{"compound": "Na3Nb2O9Ta", "space_group": "P-3m1", "system": "(0001)-plane biaxial strain: +3%, cell clamped out of plane", "method": "HSE06@PBE", "calculated Eg (direct) [eV]": 3.660}
{"compound": "As2Ga3Sb", "space_group": "Imm2", "system": "+1.5% equibiaxial strain in (001)", "method": "DFT-PBEsol", "remark": "doubtful: the gap is so narrow that the bands may be crossed or inverted", "calculated Eg (direct) [eV]": 0.027}
{"compound": "TaNbO5", "space_group": "Pm", "system": "+2.4% biaxial strain in the (001) plane", "method": "GW (G0W0@PBE)", "calculated Eg (direct) [eV]": 3.084}
{"compound": "LiNaNb2O6", "space_group": "R3", "method": "GLLB-SC", "calculated Eg (direct) [eV]": 5.644}
{"compound": "Ta2O5", "space_group": "Pbam", "method": "DFT-PBEsol", "calculated Eg (direct) [eV]": 2.941, "observed": "Ta2O5 (Amm2): band gap 4.0 eV (powder, diffuse reflectance)"}
{"compound": "LaYO3 (lanthanum yttrium oxide)", "space_group": "P3m1", "system": "+1.5% uniaxial strain parallel to [0001]", "method": "hybrid DFT (HSE06)", "calculated Eg (direct) [eV]": 5.987}
{"compound": "w-BN", "space_group": "P63mc", "method": "hybrid DFT (HSE06)", "calculated Eg (direct) [eV]": 9.969, "observed": "BN (hexagonal (h-BN), P63/mmc): smallest direct gap 6.45 eV (film, doped, 300 K, photocurrent excitation spectroscopy)"}
{"compound": "6H-SiC", "space_group": "P63mc", "system": "started as P63mc", "method": "HSEsol", "calculated Eg (direct) [eV]": 4.115, "observed": "SiC (cubic, F-43m): smallest direct gap 6.0 eV (300 K)"}
{"compound": "AlIn3N4", "space_group": "Cm", "method": "HSE06@PBE", "calculated Eg (direct) [eV]": 1.347}
{"compound": "Cu2GaO4Sc", "space_group": "P-3m1", "method": "GW (G0W0@PBE)", "calculated Eg (direct) [eV]": 2.860}
{"compound": "SrTi2SnO6", "space_group": "P4/mmm", "method": "DFT-PBE", "calculated Eg (direct) [eV]": 1.646}
{"compound": "GaN (gallium nitride)", "space_group": "P63/mmc", "method": "DFT-PBE", "calculated Eg (direct) [eV]": 1.151, "observed": "GaN (P63mc): band gap 3.42 eV (direct)"}
{"compound": "HfTiO4", "space_group": "Pmmn", "method": "optB88-vdW", "calculated Eg (direct) [eV]": 2.236}
{"compound": "Cd2SSe", "space_group": "R3m", "method": "DFT (LDA)", "calculated Eg (direct) [eV]": 0.693}
{"compound": "WMoS4", "space_group": "P-6m2", "system": "at 1 GPa", "method": "PBE+D3(BJ)", "calculated Eg (direct) [eV]": 1.570, "observed": "WMoS4 (alloy, P63/mmc) at ambient pressure: smallest direct gap 1.85 eV (photoluminescence)"}
{"compound": "GaIn2N4Sc", "space_group": "P3m1", "system": "at 10 GPa", "method": "GW (G0W0@PBE)", "calculated Eg (direct) [eV]": 1.718}
{"compound": "wurtzite boron arsenide", "system": "-1.2% equibiaxial strain in (0001)", "method": "GW (G0W0@PBE)", "calculated Eg (direct) [eV]": 3.061, "observed": "unstrained BAs (zinc blende, F-43m): smallest direct gap 4.12 eV (300 K, spectroscopic ellipsometry)"}
{"compound": "H2NbO6Ta", "space_group": "R3", "method": "MS2", "calculated Eg (direct) [eV]": 3.088}
{"compound": "I2Te2Zr", "system": "2D form", "method": "hybrid DFT (HSE06)", "calculated Eg (direct) [eV]": 1.778}
{"compound": "S2SeSn4Te", "space_group": "Pm", "system": "+2.4% equibiaxial strain in (001)", "method": "mBJ", "calculated Eg (direct) [eV]": 1.135}
{"compound": "CsLiO6Ta2", "space_group": "Fm-3m", "system": "at 2.5 GPa", "method": "DFT-PBE", "calculated Eg (direct) [eV]": 2.085}
{"compound": "Cs2Se3Si", "space_group": "C2/m", "system": "sheared by +5.4% between the [001] and [010] axes", "method": "DFT-PBEsol", "calculated Eg (direct) [eV]": 2.238}
{"compound": "Hf2O9Sr3Zr", "space_group": "P4/mmm", "system": "-1.5% equibiaxial strain in (001)", "method": "HSE06@PBE", "calculated Eg (direct) [eV]": 5.708}
{"compound": "Al2O5Zr", "space_group": "Cmcm", "system": "+1% equibiaxial strain in (001)", "method": "rev-vdW-DF2", "calculated Eg (direct) [eV]": 4.946}
{"compound": "GaO6Sc3", "space_group": "Cm", "method": "DFT-PBEsol", "calculated Eg (direct) [eV]": 3.636}
{"compound": "zincblende tin telluride", "method": "hybrid DFT (HSE06)", "calculated Eg (direct) [eV]": 1.135, "observed": "SnTe (Fm-3m): band gap 0.3 eV (0 K)"}
{"compound": "SnSe2 (tin diselenide)", "system": "2D form, under an in-plane biaxial strain of +1%", "method": "HSE06@PBE", "calculated Eg (direct) [eV]": 1.738}
{"compound": "AlAsB2P2", "space_group": "P3m1", "method": "GW (G0W0@PBE)", "calculated Eg (direct) [eV]": 2.359}
{"compound": "rocksalt rubidium chloride", "space_group": "Fm-3m", "system": "at 4.5 GPa", "method": "HSE06@PBE", "calculated Eg (direct) [eV]": 6.827, "observed": "RbCl (rocksalt, Fm-3m) at ambient pressure: band gap 8.2 eV (80 K, direct, Γ15(3/2)-Γ1 interband threshold, optical absorption)"}
{"compound": "AlGaIn3N5", "space_group": "R3m", "method": "DFT-PBE", "remark": "doubtful: the gap is so narrow that the bands may be crossed or inverted", "calculated Eg (direct) [eV]": 0.087}
{"compound": "alpha-boron suboxide", "system": "-3% uniaxial strain parallel to [0001]", "method": "DFT-PBEsol", "calculated Eg (direct) [eV]": 1.891}
{"compound": "O3ScY", "space_group": "P3m1", "system": "at 10 GPa", "method": "B3PW91", "calculated Eg (direct) [eV]": 6.265}